{"compound": "Nb4Ru2CoCu", "space_group": "Amm2", "method": "r2SCAN meta-GGA", "cell volume per atom [Å3/atom]": 15.2}
{"compound": "NbAl4", "space_group": "I4/m", "method": "DFT (PBEsol)", "cell volume per atom [Å3/atom]": 16.0}
{"compound": "B1 BeO", "method": "DFT-LDA", "cell volume per atom [Å3/atom]": 5.7, "experiment": "BeO (P63mc): volume 6.90 Å³/atom (diffraction)"}
{"compound": "Ba3Ge4", "space_group": "Cmmm", "system": "-1.5% biaxial strain in the (001) plane", "method": "PET-MAD-S 1.6 (machine-learned potential)", "cell volume per atom [Å3/atom]": 30.9, "experiment": "unstrained Ba3Ge4 (Cmmm): volume 31.12 Å³/atom (diffraction)"}
{"compound": "C20H12Br2N4O4", "space_group": "Cc", "method": "SevenNet-l3i5+D3(BJ) (machine-learned potential)", "cell volume per atom [Å3/atom]": 10.7}
{"compound": "Sn5S2SeTe2", "space_group": "R-3m", "system": "at 8 GPa", "method": "r2SCAN meta-GGA", "cell volume per atom [Å3/atom]": 24.8}
{"compound": "C3H5NTe2", "space_group": "P-1", "system": "at 1 GPa", "method": "rVV10", "cell volume per atom [Å3/atom]": 13.8}
{"compound": "Pd8Sn2Bi", "space_group": "C2/m", "method": "PET-OMAD-S (machine-learned potential)", "cell volume per atom [Å3/atom]": 16.5}
{"compound": "Al2PSb", "space_group": "Pmc21", "method": "DFT (PBEsol)", "cell volume per atom [Å3/atom]": 24.4}
{"compound": "Rb3NaAu2As2", "space_group": "Pm", "method": "HSE06 hybrid DFT", "cell volume per atom [Å3/atom]": 31.6}
{"compound": "Ca4PtAg", "space_group": "C2/c", "system": "+1.6% biaxial strain in the (001) plane", "method": "PET-OMat-S (machine-learned potential)", "cell volume per atom [Å3/atom]": 31.2}
{"compound": "RuAl5", "space_group": "P-3m1", "method": "WC", "cell volume per atom [Å3/atom]": 15.5}